Computed values

Compound  Space group  System  Method  Remark  Result  measured
SrB<sub>6</sub>C<sub>15</sub>N<sub>3</sub>  No. 174  -  r²SCAN  -  heat of formation -0.3 eV per atom  -
Ca3TeSe2  Immm  -  r²SCAN+rVV10  -  crystallographic density D<sub>x</sub> 4.03 g/cm3; formation energy ΔE<sub>cp</sub> relative to the most competing phases 25 meV atom⁻¹; atomization energy per atom 4.60 eV per atom  -
Cs2BaZn4Ga4Sb8O32  P-4  -  PBEsol  -  crystallographic density D<sub>x</sub> 6.14 g/cm3; formation energy ΔE<sub>cp</sub> relative to the most competing phases 39 meV atom⁻¹  -
filled skutterudite Pt<sub>4</sub>BaGe<sub>12</sub>  -  no spin  r²SCAN  -  average volume per atom 19 Å^3/atom  -
SnMg<sub>2</sub>Te<sub>4</sub>  No. 82  -  HSE06  -  calculated electronic band gap 1.6 eV  -
Pt<sub>4</sub>Ge  No. 65  (131) surface plane  r²SCAN  -  surface formation energy 1.4 J/m²  -
Ni13Pd4PtIn6N4  Pmm2  -  r²SCAN  -  average volume per atom 13 Å^3/atom  -
Ti2B16ON16(BO3)2  P-3  -  r²SCAN  -  average volume per atom 11 Å^3/atom  -
As<sub>2</sub>Se<sub>2</sub>S  No. 12  -  r²SCAN+D4  -  incompressibility 26 GPa  -
Sc<sub>3</sub>RbO<sub>5</sub>  No. 62  -  r²SCAN  -  average volume per atom 14 Å^3/atom  -
ScGe2Te2  R-3m  -  PBEsol  -  incompressibility 35 GPa  -
AgCu<sub>3</sub>Th<sub>2</sub>  No. 191  -  r²SCAN  -  crystallographic density D<sub>x</sub> 10.44 g/cm3; formation energy ΔE<sub>cp</sub> relative to the most competing phases 39 meV atom⁻¹; atomization energy per atom 4.54 eV per atom; electronic density of states at the Fermi level N(E<sub>F</sub>) 0.58 per eV per atom  -
TlGaTe<sub>2</sub> (thallium gallium telluride)  No. 140  -  r²SCAN+rVV10  -  crystallographic density D<sub>x</sub> 7.18 g/cm3; formation energy ΔE<sub>cp</sub> relative to the most competing phases -75 meV atom⁻¹; atomization energy per atom 3.04 eV per atom  -
CdCa<sub>3</sub>SrO<sub>5</sub>  No. 160  -  r²SCAN  -  average volume per atom 14 Å^3/atom  -
TaAlCaSrO<sub>6</sub>  No. 216  (211) surface plane  r²SCAN  -  surface formation energy 1.7 J/m²  -
Al<sub>2</sub>BeZn<sub>5</sub>Cu<sub>2</sub>Se<sub>4</sub>S<sub>6</sub>  No. 5  point defect As<sub>Se</sub>  r²SCAN, against HSE06's band edges  -  deepest defect level measured from the nearest band edge 0.43 eV; acceptor ionization energy ΔE<sub>A</sub> from the valence band edge 0.43 eV; classical capture barrier height in the configuration coordinate diagram 4.49 eV; peak position of the acceptor luminescence band 2.19 eV  -
Gd2Si2O7  P21/c  (10-1) surface  r²SCAN  -  valence band maximum below the vacuum level 7.2 eV  -
Sc2GeN  P63/mmc  -  r²SCAN  -  average volume per atom 15 Å^3/atom  -
Rh<sub>7</sub>Ca<sub>4</sub>As<sub>6</sub>  No. 229  -  r²SCAN  -  average volume per atom 17 Å^3/atom  -
luzonite-type In<sub>0.75</sub>Ga<sub>0.25</sub>As  No. 215  -  HSE06+D3  -  calculated minimum vertical gap between the valence and conduction bands 0.76 eV; calculated fundamental gap including spin–orbit effects 0.63 eV; crystallographic density D<sub>x</sub> 5.72 g/cm3; formation energy ΔE<sub>cp</sub> relative to the most competing phases 15 meV atom⁻¹  In0.75Ga0.25As (alloy, F-43m): band gap 0.57 eV (13 K, photoluminescence)
Sn<sub>2</sub>Rb<sub>2</sub>O<sub>3</sub>  No. 199  (301) surface plane  r²SCAN  may be polar  surface formation energy 0.6 J/m²  -
Sn<sub>2</sub>AuPtLa  No. 11  (011) surface plane  r²SCAN  -  workfunction 3.4 eV  -
In<sub>3</sub>Tl<sub>3</sub>SiS<sub>8</sub>  No. 9  -  r²SCAN+rVV10  -  average volume per atom 27 Å^3/atom  -
Pt<sub>3</sub>ZnO<sub>7</sub>  No. 148  -  HSE06  -  calculated minimum vertical gap between the valence and conduction bands 3.20 eV  -
OsSeS  No. 198  -  r²SCAN+rVV10  -  heat of formation -0.4 eV per atom  -
NiZr  No. 62  -  r²SCAN  -  average volume per atom 17 Å^3/atom  NiZr (Cmcm): volume 16.65 Å³/atom (diffraction)
TiPt2Zn  Pmmn  -  r²SCAN  -  net magnetization 0.0 μB/atom  -
La23PdO24(O2)12  Pm  (100) surface  r²SCAN  may be polar  surface formation energy 0.9 J/m²  -
Y2Ru3Si3  P4/nmm  -  r²SCAN  -  crystallographic density D<sub>x</sub> 6.70 g/cm3; formation energy ΔE<sub>cp</sub> relative to the most competing phases 1 meV atom⁻¹; atomization energy per atom 6.08 eV per atom; electronic density of states at the Fermi level N(E<sub>F</sub>) 0.46 per eV per atom  -
AlCoAcLaO<sub>6</sub>  No. 129  -  r²SCAN  -  G-modulus 133 GPa; modulus of elasticity in tension 330 GPa  -
ZrGe<sub>2</sub> (zirconium digermanide)  No. 180  (0001) surface plane  r²SCAN  -  surface formation energy 1.5 J/m²  -
Os<sub>3</sub>Sn<sub>4</sub>O<sub>14</sub>  No. 58  -  r²SCAN  -  heat of formation -1.5 eV per atom  -